r²SCAN+rVV10 run on B₄N₂PSb in Cm, biaxially strained by -3% in the (100) plane finished: longest distance from B to its first shell of neighbours = 1.516 Å, strain normal to the (100) plane = 2.435 %
DFT-LDA run on MgCePd2P2 in P-3m1 finished: volume = 16.5 Å³/atom
PET-OMat-S (machine-learned potential) run on Pb₂CdSnTe₄ in Cccm, +1.6% [100] uniaxial strain finished: energy relative to the unstrained cell = 1.034 meV/atom, uniaxial stress, positive in tension = 0.624 GPa
HSE06 hybrid DFT run on NaHgPS₄ in I4̄ finished: lattice constant a = 6.377 Å, lattice constant c = 9.307 Å, density = 3.359 g/cm³, mean distance to the nearest neighbour = 2.216 Å
r²SCAN+rVV10 run on C2Cl2FNS in P212121 finished: volume = 19.2 Å³/atom; vs measured: volume 20.56 Å³/atom (193 K, diffraction)
AM05 run on InGaAl2Sb4 in R3m finished: energy of formation = -0.10 eV/atom
r2SCAN meta-GGA run on GaB₄As₃PSb in P1, biaxially strained by -1% in the (100) plane finished: volume = 15.4 Å³/atom
r2SCAN meta-GGA run on Gd2S3-type Y2O3 in Pnma finished: calculated smallest direct gap = 3.298 eV; vs measured: Y2O3 (cubic, Ia-3): band gap 5.6 eV
r2SCAN meta-GGA run on Ta₄MoSi₃ in I4/mcm finished: density of states within about 0.4 eV of the Fermi level = 0.518 states/eV per atom
r2SCAN meta-GGA run on CaGeTe₂ in Imma finished: volume = 30.0 Å³/atom
DFT (PBEsol) run on Cu₂In₅ in C2/m finished: density of states within about 0.2 eV of the Fermi level = 0.406 states/eV per atom
HSE06+D3 run on Zr₂TiS₃Se₃ in R3 finished: volume = 23.3 Å³/atom